Simulation summary

- ilmenite-type CaSnO₃: rigid-ion Morse (force field) average volume per atom 13.4 Å^3/atom; vs measured: volume 13.29 Å³/atom (diffraction)
- ScSi (Pnma): PET-MAD-S 1.6 (machine-learned potential) average volume per atom 18.0 Å^3/atom
- monoclinic LiBiS (P2₁/m): PET-OMAD-S+D3(BJ) (machine-learned potential) average volume per atom 22.2 Å^3/atom
- monoclinic ordered Hg₀.₆Zn₀.₄S (Cm): HSE06 average volume per atom 23.4 Å^3/atom
- rhombohedral CsLaSTe (R3m): PET-MAD-S 1.6 (machine-learned potential) average volume per atom 37.4 Å^3/atom
- BaRhIn2 (Cmcm): PBEsol average volume per atom 25.1 Å^3/atom
- AgTeO3 (C2/m): rev-vdW-DF2 average volume per atom 15.4 Å^3/atom
- monoclinic Fe₂Ti₃O₈ (C2/m): PBEsol average volume per atom 10.6 Å^3/atom
- tetragonal Ag₅Cu (P4/mmm): PET-OMat-S (machine-learned potential) average volume per atom 16.8 Å^3/atom
- tetragonal Cd₄SnSe₅ (I4/mmm): PET-MAD-S 1.6 (machine-learned potential) average volume per atom 23.7 Å^3/atom
- orthorhombic AuSn₄Sb₅ (Fmmm): PBEsol average volume per atom 27.0 Å^3/atom
- rhombohedral ordered Na₀.₅Li₀.₅MnCl₃ (R3): SevenNet-0 (machine-learned potential) average volume per atom 22.6 Å^3/atom
- monoclinic BeSnPSb (Cc): MACE-MPA-0 (machine-learned potential) average volume per atom 23.7 Å^3/atom
- orthorhombic Sc₃FeAg₂ (Cmmm): SevenNet-0 (machine-learned potential) average volume per atom 18.7 Å^3/atom
- orthorhombic Sc₃TiNi₂Pd₂ (F222): r2SCAN average volume per atom 16.4 Å^3/atom
- NiTi2O5 (Cmcm): r2SCAN average volume per atom 11.2 Å^3/atom
- orthorhombic CaAgBi (Pnma): PBEsol0 average volume per atom 25.7 Å^3/atom
- tetragonal PtPd₆Ag (P4/mmm): r2SCAN average volume per atom 15.3 Å^3/atom
- orthorhombic MgTi₂CuZn₂CdSi₂ (Amm2): r2SCAN average volume per atom 15.6 Å^3/atom
- hexagonal Mg₃NiPd₂Ga₃ (P6̄2m): r²SCAN-L average volume per atom 15.8 Å^3/atom
- tetragonal CaZnCl₄ (I4₁/a): PBEsol average volume per atom 22.7 Å^3/atom
- tetragonal Y₂PtAl (P4/mmm): MACE-MPA-0 (machine-learned potential) average volume per atom 22.7 Å^3/atom
- orthorhombic Al₂Se₃ (Cmc2₁): r²SCAN+D3(BJ) average volume per atom 22.8 Å^3/atom; vs measured: Al2Se3 (Cc): volume 24.63 Å³/atom (diffraction)
- monoclinic ordered Al₀.₅In₀.₁₂₅Ga₀.₃₇₅N (Cm): r2SCAN average volume per atom 11.4 Å^3/atom